{"formula": "CdBH5", "sg": "C2/c", "case": "(001) plane strained biaxially by -0.5%", "xc": "SOGGA", "hole mass (harmonic mean over directions) [m_e]": 0.811, "energy relative to the unstrained cell [meV/atom]": 0.124, "mean in-plane stress, positive in tension [GPa]": -0.180}
{"formula": "Ba2Ca4TiO8", "sg": "I4/mmm", "case": "same cell size and shape as Ba2Sr4TiO8", "xc": "HSE06", "calculated smallest direct gap [eV]": 3.998, "median energy of the optical transitions [eV]": 8.847}
{"formula": "CrRh2Ni9", "sg": "P4/mmm", "xc": "HSE06", "volume [Å³/atom]": 11.9}
{"formula": "Ca2Cu3AlGe4", "sg": "P-4m2", "xc": "TM", "remark": "doubtful: it includes the strain energy of another functional's geometry", "formation energy [eV/atom]": -0.42}
{"formula": "C2I4O2Pt2", "sg": "C2/c", "case": "(001) plane strained biaxially by -2.25%", "xc": "rVV10", "calculated band gap [eV]": 1.32}
{"formula": "ordered NbGa0.5Al1.5", "sg": "R-3m", "xc": "HSE03", "remark": "doubtful", "density of states within about 0.2 eV of the Fermi level [states/eV per atom]": 0.521}
{"formula": "Hf2GaC", "sg": "R3m", "case": "at a pressure of 4 GPa", "xc": "HSE06", "volume [Å³/atom]": 15.9}
{"formula": "SrSn2Se3", "sg": "Immm", "case": "-1.2% uniaxial strain along [010]", "xc": "LDA", "calculated smallest direct gap [eV]": 0.669}
{"formula": "BaAgBi", "sg": "P63/mmc", "xc": "GGA-PBEsol", "volume [Å³/atom]": 31.9, "experiment": "volume = 32.17 Å³/atom (293 K, diffraction)"}
{"formula": "Co2PtPd8", "sg": "C2/m", "case": "on the lattice of Co2PtNi8", "xc": "r²SCAN", "density of states within about 0.4 eV of the Fermi level [states/eV per atom]": 0.805, "spin polarisation near the Fermi level [%]": -34.91, "largest spin moment on one atom [μB]": 2.029}
{"formula": "K2NaZnF6", "sg": "I4/m", "xc": "TM", "remark": "doubtful", "volume [Å³/atom]": 14.0}
{"formula": "TiWS2Se2", "sg": "P-3m1", "xc": "HISS", "density of states within about 0.4 eV of the Fermi level [states/eV per atom]": 0.159}
{"formula": "TiIr2", "sg": "Cmcm", "xc": "r²SCAN", "volume [Å³/atom]": 14.6}
{"formula": "MnRhBi3", "sg": "Cmmm", "xc": "optB86b-vdW", "net magnetic moment [μB/atom]": 0.81}
{"formula": "TiPd2In", "sg": "P4/mmm", "xc": "HSE06", "volume [Å³/atom]": 16.7}
{"formula": "Ni3Ag5", "sg": "Cmmm", "case": "without spin polarization", "xc": "WC", "calculated band gap [eV]": 0.00}